DFT results

3R-WS2 (R3m), sheet, 2 layers by DFT-LDA (remark: doubtful) -> VBM depth below vacuum 5.44 eV; vs observed: WS2 (R3m): ionisation energy 5.74 eV (film, 1 layer)
trigonal ordered In₀.₅Ga₀.₅S (P-3m1, no. 164), nanosheet, 3 ML by r2SCAN+D3(BJ) (remark: doubtful) -> VBM depth below vacuum 5.97 eV
monoclinic BiSbSeTe₂ (C2/m, no. 12), nanosheet, 2 ML by PBE+D3(BJ) -> VBM depth below vacuum 4.91 eV
orthorhombic TiSnSe₄ (Imma, no. 74), (110) surface, 10.4 Å thick film by DFT (PBEsol) -> VBM depth below vacuum 5.73 eV
monoclinic ordered Sc₀.₆Ga₀.₄N (C2/m, no. 12), (100) surface, 7.0 Å thick film by DFT-LDA -> VBM depth below vacuum 5.02 eV
FeSiO3 (C2/c), (001) surface, 5.0 Å film by PBE0 -> VBM depth below vacuum 6.54 eV
alpha-cristobalite GeO₂, (001) surface, 11.0 Å thick film by HSE03 -> VBM depth below vacuum 9.16 eV
trigonal HfOTe (P3m1, no. 156), (11-20) surface, 5.3 Å thick film by DFT (PBEsol) -> VBM depth below vacuum 5.29 eV
chalcopyrite BeSiN₂ (I-42d, no. 122), (110) surface, 10.1 Å thick film by rSCAN -> VBM depth below vacuum 6.44 eV
rhombohedral ordered ZnSe₀.₅Te₀.₅ (R3m, no. 160), (11-20) surface, 4.2 Å thick film by PBE0@PBE -> VBM depth below vacuum 6.63 eV
orthorhombic TiGeO₄ (Pmn2₁, no. 31), (100) surface, 7.3 Å thick film by DFT (PBE) -> VBM depth below vacuum 6.06 eV
alpha-quartz SiO₂, (0001) surface, 7.3 Å thick film by DFT (PBE) -> VBM depth below vacuum 8.48 eV; vs observed: SiO2 (amorphous): ionisation energy 9.4 eV